| crystal | space group | system | measured | theory | remark | result |
|---|---|---|---|---|---|---|
| BaH2TeO2F4(100) slab | Pmn21 | film thickness 16.4 Å | bulk BaH2TeO2F4 (Pmn21): optical gap 5.9 eV | HSE06 hybrid DFT | - | theoretical minimum vertical band gap 6.427 eV |
| SrAg2Te2 | C2/c | - | - | optPBE-vdW | - | theoretical minimum vertical band gap 1.081 eV |
| FrCdP | P4/nmm | - | - | DFT (PBEsol) | - | theoretical minimum vertical band gap 0.304 eV |
| BeCu2Br4 | I-42m | - | - | HSE06 hybrid DFT | - | theoretical minimum vertical band gap 3.560 eV; orientationally averaged effective hole mass (harmonic average) 1.112 m_0 |
| K3OBr(100) slab | P4/mbm | film thickness 18.2 Å | - | DFT (PBEsol) | - | theoretical minimum vertical band gap 0.696 eV |
| AlNbO4 (aluminium niobate) | P21212 | (010) surface, film thickness 4.9 Å | - | HSE06 hybrid DFT | - | theoretical minimum vertical band gap 4.208 eV |
| RbLi2F3(100) slab | Immm | film thickness 5.8 Å | - | r2SCAN meta-GGA | - | theoretical minimum vertical band gap 6.574 eV |
| Mg2HgZnSe4(100) slab | I-42m | film thickness 11.9 Å | - | DFT (PBEsol) | - | theoretical minimum vertical band gap 1.508 eV |
| Ga2Al3P5 | R3m | (11-20) surface, 3.9 Å film | - | HSE06 hybrid DFT | - | theoretical minimum vertical band gap 3.034 eV |
| InAl3AsSb3(010) slab | Cm | film thickness 8.7 Å | - | optPBE-vdW | - | theoretical minimum vertical band gap 1.272 eV |
| CaPb4S5(001) slab | Immm | film thickness 10.4 Å | - | DFT (PBEsol) | - | theoretical minimum vertical band gap 0.699 eV |
| Li2SeI6 | R-3 | - | - | HSE06+D3 | - | theoretical minimum vertical band gap 2.496 eV |
| BaAg2Bi2(100) slab | P4/nmm | film thickness 4.9 Å | - | r²SCAN+SOC | doubtful: the gap is so narrow that the bands may be crossed or inverted | theoretical minimum vertical band gap 0.154 eV |
| Mg2SSe(010) slab | Pmmn | film thickness 16.0 Å | - | DFT (PBEsol) | - | theoretical minimum vertical band gap 2.238 eV |
| Pb6Se5Te | P-3m1 | - | - | HSEsol | - | theoretical minimum vertical band gap 0.782 eV |
| MgLaNO(100) slab | Pca21 | film thickness 5.7 Å | - | DFT (PBEsol) | - | theoretical minimum vertical band gap 1.653 eV |